GdY in R-3m / WC (remark: not the ground state) / near-Fermi-level density of states (DOS, window half-width ≈ 0.2 eV): 1.833 states/eV per atom / average v_F: 2.502 10⁵ m/s / spin polarisation in the vicinity of the Fermi level: -20.62 % / max. atomic spin moment m_s: 7.092 μ_B
BaSrIrO4 in I4mm, +2.4% biaxial strain in the (001) plane / DFT-LDA / near-Fermi-level density of states (DOS, window half-width ≈ 0.2 eV): 0.581 states/eV per atom
LiCaCuAl in F-43m, with the lattice vectors of LiCaAgAl / GGA-PBE / near-Fermi-level density of states (DOS, window half-width ≈ 0.2 eV): 0.625 states/eV per atom / average v_F: 4.295 10⁵ m/s
RuNiCu in P3m1, with the lattice vectors of CoNiCu / LAK / near-Fermi-level density of states (DOS, window half-width ≈ 0.2 eV): 0.977 states/eV per atom / average v_F: 3.449 10⁵ m/s
Pd2GeSi in P21, -2.4% biaxial strain in the (001) plane / DFT-LDA / near-Fermi-level density of states (DOS, window half-width ≈ 0.2 eV): 0.295 states/eV per atom
Ti4CdAlC2 in P-6m2, ε_biax = +0.8% in the (10-10) plane / GGA-PBEsol / near-Fermi-level density of states (DOS, window half-width ≈ 0.2 eV): 0.528 states/eV per atom / ΔE vs. the undeformed cell: 1.502 meV/atom / ⟨σ_∥⟩ (tension positive): 2.265 GPa
CaCo2ZrO6 in P4/mmm / GGA-PBE (remark: doubtful) / near-Fermi-level density of states (DOS, window half-width ≈ 0.2 eV): 0.414 states/eV per atom
bcc nickel / r²SCAN / near-Fermi-level density of states (DOS, window half-width ≈ 0.2 eV): 1.138 states/eV per atom / average v_F: 3.796 10⁵ m/s / spin polarisation in the vicinity of the Fermi level: -72.71 % / max. atomic spin moment m_s: 0.697 μ_B [measured: Ni (Fm-3m): ordered moment 0.62 μB (for Ni, neutron scattering)]
tetragonal dimolybdenum nitride, ε_biax = +1.2% in the (001) plane / GGA-PBEsol / near-Fermi-level density of states (DOS, window half-width ≈ 0.2 eV): 0.679 states/eV per atom / ΔE vs. the undeformed cell: 5.522 meV/atom / ⟨σ_∥⟩ (tension positive): 6.202 GPa
HfNbC2 in R-3m / r²SCAN / near-Fermi-level density of states (DOS, window half-width ≈ 0.2 eV): 0.251 states/eV per atom
V4CN3 in Pm-3m / GGA-PBE / near-Fermi-level density of states (DOS, window half-width ≈ 0.2 eV): 0.782 states/eV per atom / G_H: 171.6 GPa / modulus of elasticity (Hill average): 435.6 GPa / stiffness matrix element C11: 589.1 GPa / stiffness matrix element C12: 176.9 GPa / stiffness matrix element C44: 151.8 GPa
WC-type molybdenum monophosphide, -3% strain applied along the [11-20] axis / r²SCAN / near-Fermi-level density of states (DOS, window half-width ≈ 0.2 eV): 0.353 states/eV per atom / average v_F: 6.656 10⁵ m/s / ΔE vs. the undeformed cell: 13.10 meV/atom / σ_uniaxial (tensile > 0): -9.758 GPa
ε-dititanium nitride in P42/mnm / r²SCAN / near-Fermi-level density of states (DOS, window half-width ≈ 0.2 eV): 0.459 states/eV per atom
CoPdSi2 in P21, -1.2% strain applied along the [100] axis / GGA-PBEsol / near-Fermi-level density of states (DOS, window half-width ≈ 0.2 eV): 0.423 states/eV per atom / ΔE vs. the undeformed cell: 0.866 meV/atom / σ_uniaxial (tensile > 0): -1.901 GPa
PtCo5Pd2 in P3m1 / GGA-PBEsol / near-Fermi-level density of states (DOS, window half-width ≈ 0.2 eV): 0.913 states/eV per atom / spin polarisation in the vicinity of the Fermi level: -48.83 % / max. atomic spin moment m_s: 1.765 μ_B
TiVS4 in P-3m1, with the lattice vectors of TiSnS4 / PBE+D3(BJ) (remark: doubtful) / near-Fermi-level density of states (DOS, window half-width ≈ 0.2 eV): 0.399 states/eV per atom / spin polarisation in the vicinity of the Fermi level: 80.14 %
MoGeC2 in P3m1, +1.5% strain applied along the [0001] axis / GGA-PBEsol / near-Fermi-level density of states (DOS, window half-width ≈ 0.2 eV): 0.432 states/eV per atom / ΔE vs. the undeformed cell: 2.917 meV/atom / σ_uniaxial (tensile > 0): 5.015 GPa
Ti2SiGe in Pmmm / GGA-PBE / near-Fermi-level density of states (DOS, window half-width ≈ 0.2 eV): 0.583 states/eV per atom
Ti4CN3 in Pm-3m, 10 GPa / BLYP / near-Fermi-level density of states (DOS, window half-width ≈ 0.2 eV): 0.395 states/eV per atom
Pt6GeSi2 in P-6, +1% strain applied along the [0001] axis / GGA-PBEsol / near-Fermi-level density of states (DOS, window half-width ≈ 0.2 eV): 0.206 states/eV per atom / ΔE vs. the undeformed cell: 0.384 meV/atom / σ_uniaxial (tensile > 0): 0.899 GPa
Cr4AlSnC2 in P-6m2 / GGA-PBEsol / near-Fermi-level density of states (DOS, window half-width ≈ 0.2 eV): 0.940 states/eV per atom / spin polarisation in the vicinity of the Fermi level: -6.54 % / max. atomic spin moment m_s: 0.501 μ_B
ZrNbIr2 in Amm2 / rSCAN / near-Fermi-level density of states (DOS, window half-width ≈ 0.2 eV): 0.583 states/eV per atom / average v_F: 4.125 10⁵ m/s
NbCrAlC in P-6m2, ε_biax = +2.4% in the (11-20) plane / AM05 / near-Fermi-level density of states (DOS, window half-width ≈ 0.2 eV): 0.723 states/eV per atom
PtHgIn in P3m1, ε_biax = -2.4% in the (0001) plane / DFT-LDA / near-Fermi-level density of states (DOS, window half-width ≈ 0.2 eV): 0.405 states/eV per atom